Crystal, Symmetry, System, Method, Result, lab value
BaCa₂P₂, "P-3m1, #164", uniaxial strain ∥ [11-20]: -1.5%, PBEsol, lowest optical phonon at the zone centre (negative if imaginary) 80.03 cm⁻¹; mean electronic relative permittivity 7.059; long-wavelength refractive index (mean over directions) 2.657, -
SrCaZrPbO₆, "R3, #146", uniaxial strain ∥ [1-100]: +1.6%, r2SCAN, lowest optical phonon at the zone centre (negative if imaginary) 101.7 cm⁻¹; mean electronic relative permittivity 4.572; long-wavelength refractive index (mean over directions) 2.138, -
CaAgRhH6, F-43m, -1.5% uniaxial strain along [001], PET-OMat-S (machine-learned potential), volume 9.6 Å³/atom, -
Mg₂La₂Sb₂N, "I4/mmm, #139", -, LDA, volume 22.9 Å³/atom, -
TaNO, C2/m, -3% uniaxial strain along [001], HISS+SOC, calculated smallest direct gap 4.230 eV, "unstrained TaNO (C2/m): smallest direct gap = 2.59 eV (powder, optical)"
PtGeSi, "F-43m, #216", -, PBEsol, "density of states within about 0.2 eV of the Fermi level 0.421 states/eV per atom; mean Fermi velocity 8.664 10⁵ m/s; Drude plasma energy (mean over directions) 7.344 eV; resistivity times mean free path, ρλ (mean over directions) 8.743 10⁻¹⁶ Ω m²", -
V₃GaO₈, "Cm, #8", uniaxial strain ∥ [010]: -1.2%, mBEEF, largest spin moment on one atom 1.045 μB, -
Ag₂Ni₃In, "R-3m, #166", fixed Mg₂Ni₃In cell, r2SCAN, "density of states within about 0.2 eV of the Fermi level 0.737 states/eV per atom; Drude plasma energy (mean over directions) 3.853 eV; Drude plasma energy (in the basal plane) 3.707 eV; Drude plasma energy (along c) 4.128 eV; resistivity times mean free path, ρλ (mean over directions) 11.87 10⁻¹⁶ Ω m²; resistivity times mean free path, ρλ (in the basal plane) 11.95 10⁻¹⁶ Ω m²", -
Ba₃Au₂Zn₂As₄, "P-3m1, #164", uniaxial strain ∥ [1-100]: -1.5%, BEEF-vdW, "energy relative to the unstrained cell 1.399 meV/atom; uniaxial stress, positive in tension -1.139 GPa", -
α-NbPd₃, -, (110) in-plane biaxial strain of -1.5%, r2SCAN-L, volume 15.3 Å³/atom, unstrained NbPd3 (I4/mmm): volume = 14.90 Å³/atom (diffraction)
RaSrSTe, R3m, +2% uniaxial strain along [0001], HSE06, calculated smallest direct gap 2.915 eV, -
SnGe3, R3m, +1% biaxial strain in the (0001) plane, HSE06, density of states within about 0.2 eV of the Fermi level 0.023 states/eV per atom, -
K₂Li₂ZrSe₄, "C2/m, #12", -, PET-OMat-S (machine-learned potential), bulk modulus 30 GPa, -
TaAl, "Cmmm, #65", -, r2SCAN, density of states within about 0.2 eV of the Fermi level 0.363 states/eV per atom; mean Fermi velocity 6.203 10⁵ m/s; shear modulus (Hill average) 55.81 GPa; Young's modulus (Hill average) 150.7 GPa; Poisson's ratio (Hill average) 0.350; longitudinal speed of sound in a polycrystal 4.817 km/s, -
TaNi2Sn, Fm-3m, -, LDA, lowest optical phonon at the zone centre (negative if imaginary) 130.4 cm⁻¹, -
RhNiCuAl₃, "Amm2, #38", -, HSE06, energy of formation -0.60 eV/atom, -
Pb₄Se₃Te, "R-3m, #166", -, PBEsol, calculated smallest direct gap 0.297 eV, -
ScHfTaO6, P42nm, -, MACE-MPA-0+D3(BJ) (machine-learned potential), bulk modulus 209 GPa, -
LaNaS₂, "R3m, #160", -, HSE06, volume 26.4 Å³/atom, -
Sc₂SSe₂, "Immm, #71", under an applied pressure of 2 GPa, MACE-MPA-0 (machine-learned potential), volume 22.5 Å³/atom, -
SrZnW₂O₈, "I-4, #82", -, r2SCAN, calculated band gap 3.15 eV, -
cubic indium(III) nitride, -, uniaxial strain ∥ [111]: -2.4%, MS0, volume 15.6 Å³/atom, unstrained InN (P63mc): volume = 15.39 Å³/atom (diffraction)
Be₃Mg₂CdSe₆, "C2, #5", -, r2SCAN, hole mass (harmonic mean over directions) 0.451 m_e; highest zone-centre vibration of the computed cell 500.2 cm⁻¹; energy of mixing from BeMgSe2 and BeCdSe2 in the P-4m2 structure -0.526 meV/atom, -
In2GeS, I-42d, -, r2SCAN, mean electron mass 0.03 m_e, -
MgNbCu₄, "F-43m, #216", -, HSE06, lowest optical phonon at the zone centre (negative if imaginary) 87.06 cm⁻¹, -
Ca₂HgNAs, "P4/mmm, #123", -, HSE06, elastic constant C33 138.7 GPa; elastic constant C44 42.23 GPa; Poisson's ratio (Hill average) 0.242; longitudinal speed of sound in a polycrystal 4.625 km/s; transverse speed of sound in a polycrystal 2.698 km/s; elastic Debye temperature 326.2 K, -
SrMo₂O₄, "I4₁/amd, #141", -, r2SCAN, volume 13.0 Å³/atom, -
BaSr2Zn, P4/mmm, -, MACE-MPA-0 (machine-learned potential), lowest optical phonon at the zone centre (negative if imaginary) 42.11 cm⁻¹, -
Mn2AlB2 MAB phase, Cmmm, +3% biaxial strain in the (001) plane, PBEsol+DMFT, largest lasting moment of a d shell in the paramagnet 0.550 μB; largest instantaneous moment of a d shell 1.910 μB; mass enhancement of the quasiparticles 1.681, -
InY₄Ga₃, "P4/mmm, #123", -, HSE06, density of states within about 0.2 eV of the Fermi level 0.402 states/eV per atom, -
Ta2CSi, Pmn21, -, PBEsol, volume 13.8 Å³/atom, -
PtTeSe, "P3m1, #156", -, HSE06, calculated band gap 0.00 eV, -